GaIn3As4 (P-3m1), +1.5% shear strain between [1-100] and [0001]
functional: r²SCAN
remark: doubtful
density of states within about 0.2 eV of the Fermi energy: 0.359 states/eV per atom

monoclinic Be2Sn2P3As (#5), under biaxial strain of +1.2% in the (001) plane
functional: GGA-PBEsol
remark: doubtful
static dielectric constant: 13.9

rhombohedral sodium barium phosphide (Na4BaP2) (#166)
functional: r²SCAN
lowest Γ-point phonon frequency excluding acoustic modes (imaginary reported as negative): 66.35 cm-1

orthorhombic Cd2HgZnSTe3 (#38)
functional: HSE
calculated E_gap: 0.61 eV

cubic Sc-Ni compound ScNi5 (#216)
functional: DFT-LDA
volume per atom: 11.5 Å³ per atom
experiment: ScNi5 (P6/mmm): volume 12.34 Å³/atom (diffraction)

tetragonal Hg2Mg2Se3Te (#115)
functional: PET-OMat-S (machine-learned potential)
C44: 17.08 GPa
polycrystalline Poisson's ratio ν (Hill average): 0.351
v_L (polycrystal): 3.239 km/s
polycrystalline transverse sound velocity: 1.552 km/s
Debye temperature Θ_D from the average sound velocity: 166.8 K

Cs2SrH4 (I4/mmm)
functional: GGA-PBEsol
volume per atom: 25.0 Å³ per atom

BaB2GeO6 (R-3)
functional: r²SCAN
remark: without LO-TO splitting
highest Γ-point phonon frequency: 1240 cm-1

Ga4SbP3 (P-43m)
functional: MS-PBEl
ΔE_mix vs. F-43m GaP and F-43m GaSb: 66.12 meV per atom

Cs2AsBr5 (I4mm)
functional: GGA-PBEsol
volume per atom: 38.4 Å³ per atom

trigonal titanium niobium vanadium nitride (TiNbV2N4) (#156)
functional: BEEF-vdW
density of states within about 0.2 eV of the Fermi energy: 0.501 states/eV per atom

rhombohedral NaGeP (#160)
functional: PET-OMat-S (machine-learned potential)
lowest Γ-point phonon frequency excluding acoustic modes (imaginary reported as negative): 102.1 cm-1
average κ_L at room temperature: 5.752 W/(m K)
in-plane (⊥ c) lattice thermal conductivity at room temperature: 7.682 W/(m K)
κ_ph ∥ c at room temperature: 1.893 W/(m K)
orientation-averaged phonon thermal conductivity at room temperature for isotopically pure material: 6.038 W/(m K)

orthorhombic strontium magnesium titanium oxide (SrMg2Ti2O7) (#44), 8 GPa
functional: r²SCAN
a: 3.922 Å
cell length b: 16.27 Å
unit-cell parameter c: 3.964 Å
crystal density: 4.515 g/cm^3
mean NN distance: 1.977 Å
minimum distance from Mg to its nearest neighbors: 1.977 Å

cubic Ir-Pd-Mg compound IrPdMg2 (#225)
functional: HSE
calculated E_gap: 0.00 eV

cubic SrSiO3 (#221)
functional: r²SCAN
volume per atom: 9.8 Å³ per atom
experiment: SrSiO3 (C2/c): volume 14.92 Å³/atom (293 K, diffraction)

InAlSb2 (R3m)
functional: GGA-PBEsol
volume per atom: 31.8 Å³ per atom

cubic Nb-Mo compound NbMo (#227)
functional: GGA-PBEsol
B_0: 233 GPa

monoclinic cesium rubidium bismuth sulfide (CsRbBi2S4) (#5), strained +2.4% in shear between [100] and [010]
functional: LAK
calculated direct gap E_g,dir: 2.200 eV

orthorhombic InAlBAs3 (#31)
functional: GGA-PBEsol
remark: without LO-TO splitting
highest Γ-point phonon frequency: 587 cm-1

ScIrSn (F-43m)
functional: HSE
calculated E_gap: 0.00 eV

orthorhombic cesium gold mercury telluride (CsAuHgTe2) (#67)
functional: GGA-PBEsol
enthalpy of formation: -0.43 eV per atom

WPtRh (I4mm)
functional: GGA-PBEsol
enthalpy of formation: -0.26 eV per atom

tetragonal Ag4Cl3Br (#121), under uniaxial strain of +1.5% in the [001] direction, other dimensions fixed
functional: r²SCAN
remark: without LO-TO splitting
highest Γ-point phonon frequency: 191 cm-1

orthorhombic Ag3Sn, uniaxial strain ε = +1.5% along [010]
functional: HISS
density of states within about 0.2 eV of the Fermi energy: 0.201 states/eV per atom
elastic strain energy: 1.102 meV per atom
uniaxial stress (+ tensile, − compressive): 1.260 GPa